Pb2CSn (space group P3m1) / PET-OMAD-S (machine-learned potential) / G_H: 8.22 GPa / Hill Young's modulus E_H: 23.27 GPa / stiffness matrix element C11: 69.02 GPa / stiffness matrix element C12: 30.47 GPa / stiffness matrix element C13: 33.86 GPa / stiffness matrix element C33: 81.27 GPa
FeCoPd2B4 (space group Pm) / LDA / density of states within about 0.4 eV of the Fermi energy: 0.327 states/eV per atom
Cu2MnIn (space group Fm-3m) / PET-OMat-S (machine-learned potential) / formation enthalpy: 0.06 eV per atom
TiMoN2 (space group P-6m2, no. 187) / PBEsol / cell volume per atom: 9.7 A^3/atom
Bi2Zn (space group I4/mmm, no. 139) / LAK / density of states within about 0.4 eV of the Fermi energy: 0.430 states/eV per atom
cadmium(II) sulfate (space group Cmcm, no. 63) / PBE / unit-cell edge length a: 5.394 angstrom / b-axis length: 8.432 angstrom / lattice constant c: 7.314 angstrom / mass density: 4.163 g/cm^3 / ⟨d_NN⟩: 1.620 angstrom / average nearest-neighbor distance around S (CN = 4): 1.494 angstrom; vs observed: CdSO4 (Pmn21): density 4.691 g/cm³ (given as specific gravity)
caesium tetrafluoroaluminate (space group I-4m2, no. 119) / rSCAN / electron effective mass m*: 0.53 mₑ
YBiO2Cl2 (space group Pmm2), 3 + 3 superlattice / LDA (remark: doubtful) / harmonic average of the effective mass of holes over crystal directions: 1.399 mₑ
CoAgCu2 (space group I4/mmm, no. 139) / PBEsol (remark: not the ground state) / density of states within about 0.4 eV of the Fermi energy: 1.031 states/eV per atom / spin polarisation of the electronic states near the Fermi level: -72.12 % / largest atomic spin magnetic moment: 1.474 Bohr magnetons
SnS2, sheet / LDA / ionization potential: 6.81 eV
PdNiSiGe (space group P21, no. 4), superlattice, 2/2 stacking / MACE-MPA-0 (machine-learned potential) / cell volume per atom: 14.3 A^3/atom
Al2LaSbO6 (space group P4/mmm, no. 123), superlattice, 2/2 stacking / PBEsol / formation enthalpy: -2.67 eV per atom
InGaB2P2Sb2 (space group P3m1), 2 + 2 superlattice / LDA / mass density: 5.365 g/cm^3 / ⟨d_NN⟩: 2.161 angstrom / unit-cell edge length a: 3.782 angstrom / lattice constant c: 25.57 angstrom / average nearest-neighbor distance around Ga (CN = 4): 2.409 angstrom / average nearest-neighbor distance around In (CN = 4): 2.526 angstrom
TiSSe, 2D sheet, two monolayers stacked with a 180° twist, selenium above selenium / vdW-DF-cx / electron work function: 5.56 eV
BaSrW2O6 (space group P4/mmm) / PBE (remark: doubtful: it includes the strain energy of another functional's geometry) / formation enthalpy: -2.33 eV per atom
gallium(II) selenide, 2D sheet, 2L, parallel orientation, Se eclipsing Se / LDA / E_vac − E_CBM: 4.09 eV
NaLiTeSe (space group P3m1, no. 156), superlattice, 2/2 stacking / PBEsol / mass density: 3.921 g/cm^3 / ⟨d_NN⟩: 2.810 angstrom / unit-cell edge length a: 4.609 angstrom / lattice constant c: 10.89 angstrom / average nearest-neighbor distance around Te (CN = 7): 3.008 angstrom / average nearest-neighbor distance around Se (CN = 7): 2.879 angstrom
anti-ThCr2Si2-type La2BiO2 / r²SCAN / unit-cell edge length a: 4.074 angstrom / lattice constant c: 14.22 angstrom / mass density: 7.301 g/cm^3 / ⟨d_NN⟩: 2.639 angstrom / average nearest-neighbor distance around Bi (CN = 20): 3.939 angstrom; vs observed: a = 4.084 Å (powder)
Mg2CdZnSe2S2 (space group C2/m, no. 12), superlattice, 2/2 stacking / PBE / computed band gap: 0.60 eV
A15 trimolybdenum silicide / SCAN / computed band gap: 0.00 eV; vs observed: band gap 0 eV (a metal, no gap)
Sc2ZrAs2SeS (space group Pmm2, no. 25), superlattice, 2/2 stacking / MACE-MPA-0 (machine-learned potential) / cell volume per atom: 22.0 A^3/atom
Ni2Pt2GeSi3 (space group Pm, no. 6), superlattice, 2/2 stacking / PBE / formation enthalpy: -0.53 eV per atom
Mg2SnGeO6 (space group Cm, no. 8), superlattice, 1/1 stacking / rigid-ion Morse (force field) / G_H: 56.36 GPa / Hill Young's modulus E_H: 147.0 GPa / Γ-point frequency of the computational cell's topmost phonon branch: 883.4 cm^-1
HfCo2Ge (space group P4/mmm) / PBEsol / cell volume per atom: 13.4 A^3/atom